KCeAuS3 (Cmcm) was studied in HSE06, with r²SCAN's spin-orbit correction, where its calculated band gap in the photodiode equals 1.64 eV.

Within strained cells' levels (r²SCAN, without spin-orbit coupling), Cu2CdO4 (I41/a) is found to have a holes' deformation potential of 0.8 eV.

Within r²SCAN+U, CaCu2O3 (Cmmm) is found to have a largest atomic moment of 0.59 μB, a magnetisation of 0.00 T and a lead of parallel spins over the best other order of -167 meV per magnetic atom. In the lab, CaCu2O3 (orthorhombic pseudo-ladder, Pmmn) shows an ordered moment of 0.2 μB (single crystal, for Cu, neutron diffraction).

YScZn (Pnma) was studied in r²SCAN+rVV10, where its net moment equals 0.00 μB per atom.

Within r²SCAN+rVV10, Ga3Se (R-3m) is found to have a bulk modulus of 59 GPa.

Within HSE06 hybrid DFT, Ca3V2O8 (C2/m) is found to have an electronic permittivity of 3.43, a lowest optical vibration at Γ of -29 cm⁻¹ and a highest vibration at Γ, with the longitudinal shift of 1038 cm⁻¹.

Within Boltzmann equation in r²SCAN, lanthanum vanadate (P21/c) (temperature: 300) is found to have a mean lattice thermal conductivity at 300 K by the Boltzmann equation in r2SCAN of 2.20 W/(m K), a lattice thermal conductivity in its worst direction at 300 K by the Boltzmann equation in r2SCAN of 1.94 W/(m K), a ratio of the best direction's lattice thermal conductivity to the worst's at 300 K by the Boltzmann equation in r2SCAN of 1.32, a mean width of the phonons, as a share of their frequency, in r2SCAN at 300 K of 3.1 % and a share of the lattice thermal conductivity that is tunnelling between modes at 300 K by the Boltzmann equation in r2SCAN of 19.46 %.

a (010)-oriented wurtzite-stannite Ag2HgSnSe4 surface was studied in r²SCAN+rVV10, where its ionization potential equals 5.34 eV.

Rh13Pt3 (Amm2) was studied in r2SCAN meta-GGA, where its bulk modulus equals 281 GPa.

Ba3In2O6 (I4/mmm) was studied in evGW0 from r²SCAN, where its least direct gap by evGW0 equals 3.28 eV.

Within r2SCAN meta-GGA, Pd6Au3In (P21/m) is found to have a root-mean-square Fermi velocity of 4.93 10⁵ m/s, a plasma frequency along a of 4.27 eV, a plasma frequency along b of 4.44 eV and a plasma frequency along c of 4.69 eV.

Th3In (Pm-3m) was studied in r2SCAN meta-GGA, where its energy of formation equals -0.22 eV per atom.